kappa-phase Zr₉Mo₄Fe
functional: r2SCAN
remark: metallic, and in good metals electrons carry most of the heat
B/G: 3.43
longitudinal sound velocity: 4.75 km s⁻¹
transverse sound velocity: 2.18 km s⁻¹
mean sound speed: 2.45 km s⁻¹
characteristic Debye temperature Θ: 268 K
κL,min: 0.68 W/m·K

Sr₂LaNbN₄ (#31)
functional: r2SCAN
zz component of the Sr electric-field-gradient tensor in its principal axis system: -5.27 ×10²¹ V/m²
(Vxx − Vyy)/Vzz at the Sr site: 0.30
abs(CQ) for Sr: 38.8 MHz
highest Sr NQR frequency: 6.43 MHz
zz component of the La electric-field-gradient tensor in its principal axis system: -6.57 ×10²¹ V/m²
(Vxx − Vyy)/Vzz at the La site: 0.91

SrCeMoN₄ (#11)
functional: r²SCAN shifted to the HSE06 gap
refractive index approximately perpendicular to (001) at a wavelength of 589 nm: 2.65
b-axis refractive index at 589 nm: 3.08
real part of the refractive index at 589 nm with the electric field 3° off the a axis: 3.28

MnO₂ (manganese dioxide) (#227)
functional: r²SCAN+U
valence band edge splitting ΔEv between spin channels: 0.25 eV
opposite-spin conduction band edge above the CBM: 0.11 eV

Rb₂TlTaSe₄ (#121)
functional: r²SCAN+rVV10
energy above the hull (EAH): 22 meV atom⁻¹
cohesive energy of the solid: 4.00 eV atom⁻¹
density: 5.46 g/cm3
formation energy with SOC: -1.088 eV atom⁻¹

K3MnSc3Se8 (R-3m)
functional: r²SCAN+rVV10 shifted to the HSE06 gap
static refractive index n(0): 2.78
high-frequency dielectric constant ε∞: 7.71
589 nm refractive index: 2.73
static electronic birefringence: 0.515
birefringence (λ = 589 nm): 0.273
photon energy at which the direct absorption coefficient reaches 1 μm⁻¹: 0.76 eV

Zr₄Rh₇Ge₆ (#229)
functional: r2SCAN
zz component of the Zr electric-field-gradient tensor in its principal axis system: 16.5 ×10²¹ V/m²
(Vxx − Vyy)/Vzz at the Zr site: 0.00
abs(CQ) for Zr: 70.1 MHz
highest Zr NQR frequency: 21.0 MHz
zz component of the Ge electric-field-gradient tensor in its principal axis system: 3.13 ×10²¹ V/m²
(Vxx − Vyy)/Vzz at the Ge site: 0.00

NdTiO3 (Pnma)
functional: r²SCAN+U
remark: 4f levels left out; 4f moments left out
dE_g/dP: -15.7 meV/GPa
computed change in band gap per unit volumetric strain: 2.87 eV
computed derivative of the smallest direct gap with respect to ln V: 2.87 eV
volume scaling exponent of the magnetic moment: 0.10
bulk modulus under hydrostatic loading: 183 GPa

Y2Ni3PtIn2 (P3m1)
functional: r2SCAN
Y-4d N(EF) per eV per Y atom: 0.64
Ni-3d N(EF) per eV per Ni atom: 0.54
Pt-5d N(EF) per eV per Pt atom: 0.22
In-5s N(EF) per eV per In atom: 0.040
In-5p N(EF) per eV per In atom: 0.75

MgCu4P3 (P4/mmm)
functional: r2SCAN
color coordinate L*: 68
CIE 1976 a* coordinate: -2
colour coordinate b*: -4
chroma C*: 5

CuMgPtO₄ (#74)
functional: r2SCAN
energy offset ΔE to the next same-spin valence band: 0.07 eV

Cs₃PuO₄(OH)₂·H₂O (#14)
functional: r2SCAN
energy above the hull (EAH): 0.0 meV atom⁻¹
cohesive energy of the solid: 4.12 eV atom⁻¹
density: 5.10 g/cm3
formation energy with SOC: -1.853 eV atom⁻¹

NaCuScCl₆ (#5)
functional: r²SCAN+U
zz component of the Na electric-field-gradient tensor in its principal axis system: -0.23 ×10²¹ V/m²
(Vxx − Vyy)/Vzz at the Na site: 0.99
abs(CQ) for Na: 0.579 MHz
highest Na NQR frequency: 0.333 MHz
zz component of the Cu electric-field-gradient tensor in its principal axis system: -17.9 ×10²¹ V/m²
(Vxx − Vyy)/Vzz at the Cu site: 0.00

Ti₄RhZn (#123)
functional: r2SCAN
width of the hyperbolic region: 0.00 eV
mean interband ε″ (800–2500 nm): 36

LaPd2GeSi (I4mm)
functional: r2SCAN
shear elastic modulus: 51.2 GPa
modulus of elasticity: 135 GPa
ν: 0.31
density: 7.97 g/cm3
bulk modulus under hydrostatic loading: 120 GPa
universal elastic anisotropy (AU): 0.25

Cu₆Au₃Zn (#11)
functional: r2SCAN
computed energy band gap: 0.00 eV

KErO₂ (#166)
functional: r2SCAN
volume: 15.6 Å^3/atom
observed: volume = 15.78 Å³/atom (diffraction)

SrAg₄Sb₂ (#166)
functional: r2SCAN
reflection dip wavelength λ_dip: 400 nm
reflectance at the dip minimum: 43 %

HfWB2 (Amm2)
functional: r2SCAN
Hf 5d orbital occupancy per atom: 3.1
centroid of the occupied Hf 5d PDOS (EF = 0): -3.57 eV
W 5d orbital occupancy per atom: 4.9
centroid of the occupied W 5d PDOS (EF = 0): -3.38 eV
B 2p orbital occupancy per atom: 2.5
centroid of the occupied B 2p PDOS (EF = 0): -4.95 eV

LiPaMoO₄ (#12)
functional: r²SCAN+U
effective mass of holes in the c direction: 3.3 m_e
mh* normal to the bc plane: 14 m_e
mh* along b: 32 m_e

YHfNi₂P₂ (#194)
functional: r2SCAN
mean interband ε″ (800–2500 nm): 17

LiPbYCl₆ (#163)
functional: r²SCAN + SOC
energy separation of the spin-split valence bands: 0.00 meV
spin-splitting coefficient αVB: 0.00 eV Å
spin-orbit-induced spin splitting in the conduction band: 0.00 meV
conduction-band spin-splitting coefficient α: 0.00 eV Å

YbAl₂Si₂ (#164)
functional: r2SCAN
zz component of the Al electric-field-gradient tensor in its principal axis system: 0.05 ×10²¹ V/m²
(Vxx − Vyy)/Vzz at the Al site: 0.00
abs(CQ) for Al: 0.183 MHz
highest Al NQR frequency: 0.055 MHz
zz component of the Si electric-field-gradient tensor in its principal axis system: -0.03 ×10²¹ V/m²

BaNiIn3 (I4mm)
functional: r2SCAN
width of the hyperbolic region: 0.00 eV
mean interband ε″ (800–2500 nm): 30

C18H14ClNO3 (P21)
functional: r²SCAN+rVV10
computed min. direct gap: 3.57 eV

Bi₂MnTe₄ (manganese bismuth telluride) (#12)
functional: r²SCAN+rVV10 shifted to the HSE06 gap
n(589 nm, E ⊥ ab): 4.77
index of refraction along a at a wavelength of 589 nm: 5.90
b-axis refractive index at 589 nm: 6.11

La₅ON₄ (#71)
functional: r2SCAN
visible light transmission (VLT) through a 10 nm film: 72 %
width of the hyperbolic region: 0.00 eV
mean interband ε″ (800–2500 nm): 1.0

Cs₂U₃MoO₁₂ (#166)
functional: r²SCAN+U
electron effective mass in the ab plane: 13 m_e
electron effective mass along the c axis: 4.5 m_e

Nb₂WSeS₅ (#8)
functional: r²SCAN+rVV10
Nb-4d N(EF) per eV per Nb atom: 1.27
W-5d N(EF) per eV per W atom: 1.17
Se-4p N(EF) per eV per Se atom: 0.22
S-3p N(EF) per eV per S atom: 0.19

Zr₆MnTe₂ (#189)
functional: r2SCAN
average net Bader charge per Zr atom: 0.87 e
average net Bader charge per Mn atom: -1.84 e
average net Bader charge per Te atom: -1.70 e

Cd2P3I (C2/c)
functional: r2SCAN
Cd 4d orbital occupancy per atom: 10
VBM-referenced center of mass of the occupied Cd 4d partial DOS: -8.57 eV
P 3p orbital occupancy per atom: 3.8
I 5p orbital occupancy per atom: 5.6
VBM-referenced center of mass of the occupied I 5p partial DOS: -2.59 eV

RaSrZrSnO₆ (#216)
functional: r2SCAN
abs(CQ) for O: 2.88 MHz
highest O NQR frequency: 0.826 MHz